First-principles data

We ran SCAN on lanthanum scandium aluminum oxide (La2ScAlO6) [#225] and found that its CBM effective mass is 0.58 m₀.
When cerium ruthenium indium oxide (Ce2RuInO6) [#123] is calculated with SevenNet-0 (machine-learned potential), the lowest zone-center optical phonon frequency (negative if imaginary) is -264.4 cm-1.
We ran PW91 on SnCdSeTe [#160] (remark: doubtful: it includes the strain energy of another functional's geometry) and found that its E_f is -0.4 eV atom⁻¹.
We ran MACE-MPA-0+D3(BJ) (machine-learned potential) on wurtzite GaN [P63mc] (+1.5% biaxial strain in the (11-20) plane) and found that its strain energy per atom is 5.615 meV atom⁻¹ and its mean in-plane stress σ_∥ (positive = tensile) is 5.217 GPa.
When intermetallic CuTiSn [#186] is calculated with PET-OMat-S (machine-learned potential), the E_f is -0.2 eV atom⁻¹.
When indium nitride (InN) is calculated with DFT-r2SCAN, the mean atomic volume is 16 Å³ per atom. Measurements on InN (P63mc) find a volume of 15.39 Å³/atom (diffraction).
When intermetallic RuCuAl2 [#123] is calculated with MS2, the density of states within about 0.2 eV of the Fermi energy is 0.290 states/eV per atom and the Fermi velocity averaged over the Fermi surface is 6.741 10⁵ m/s.
We ran revPBE on Al4SbAs2P [P-42m] and found that its calculated minimum direct band gap is 0.682 eV.
When matlockite-type SrFI is calculated with DFT-PBE, the calculated bandgap energy is 4.3 eV.
We ran PBE+D3(BJ) on AlBN2 [P-6m2] and found that its lattice parameter a is 2.874 Å, its c-axis lattice parameter is 6.212 Å, its ρ is 2.460 g/cm3 and its average nearest-neighbor distance is 1.659 Å.
When Ga3Te2S [#156] (P3m1 chemical order, 33% hetero-pairs) is calculated with DFT (LDA), the calculated bandgap energy is 0.0 eV.
When intermetallic FeCoPtNi [#47] is calculated with WC, the density of states within about 0.2 eV of the Fermi energy is 0.703 states/eV per atom, the spin polarization ratio near the Fermi energy is -37.36 % and the maximum local spin moment is 2.875 μ_B.
We ran DFT-PBE on hafnium carbide (HfC) [#186] and found that its mean atomic volume is 16 Å³ per atom.
When SiO2 [#9] (-4.5% strain along the [100] axis, no transverse cell relaxation) is calculated with PET-OMAD-S (machine-learned potential), the strain energy per atom is 5.400 meV atom⁻¹ and the σ_uniaxial (tensile > 0) is -2.524 GPa.
When tin bismuth tantalum oxide (Sn2BiTaO6) [#25] is calculated with rVV10, the directionally averaged hole effective mass (harmonic mean) is 1.450 m₀.
We ran DFT (LDA) on a two-dimensional (2D) nanosheet of titanium selenide (TiSe2) and found that its electron affinity χ is 5.8 eV.
When Nb4AsP3 [Cm] is calculated with PET-OMAD-S (machine-learned potential), the E_f is -1.0 eV atom⁻¹.
When titanium oxide (TiO2) [#154] is calculated with DFT-r2SCAN, the CBM effective mass is 1.21 m₀. Measurements on TiO2 (anatase, I41/amd) find an electron mass of 1 m_e (single crystal).
When strontium hafnium lead oxide (Sr2HfPbO6) [#225] is calculated with DFT-r2SCAN, the compression modulus is 153 GPa.
When rock-salt CsH [#225] is calculated with HSE03, the calculated bandgap energy is 2.9 eV. Experiment gives it a band gap of 4.4 eV (at zero pressure).
When rock-salt KBr is calculated with DFT-PBE, the directionally averaged hole effective mass (harmonic mean) is 1.357 m₀.
When β-Cu2P2O7 [#12] is calculated with DFT-PBE, the net spin moment is 0.2 Bohr magnetons per atom.
We ran PBE0 on tetragonal CuI (uniaxial strain ε = -1% along [110]) and found that its calculated minimum direct band gap is 3.459 eV. When unstrained CuI (F-43m) is measured, the band gap is 2.95 eV.
When Ga5SbAs6 [#156] is calculated with PET-OMat-S (machine-learned potential), the E_f is -0.2 eV atom⁻¹.